Simulation summary

LAK predicts that tetragonal As₂BaMn₂ in I4/mmm has a largest spin moment on one atom of 3.822 μB. Experiment gives As2BaMn2 (I4/mmm) an ordered moment of 3.9 μB (ThCr2Si2 type, for Mn).
PBE+U predicts that Na2CoMnF7 in Imma has a largest spin moment on one atom of 3.880 μB.